Formula, Symmetry, Case, lab value, Functional, Result
rutile (TiO2), -, +1% uniaxial deformation along [100], unstrained TiO2 (P42/mnm): volume = 10.41 Å³/atom (diffraction), rigid-ion Morse (force field), cell volume per atom 10.5 Å3/atom
B2 RuGa, "Pm-3m, No. 221", -, -, SCAN, D(E) averaged from about 0.2 eV below to about 0.2 eV above EF 0.815 states/eV per atom; mean Fermi velocity ⟨vF⟩ 5.180 10⁵ m/s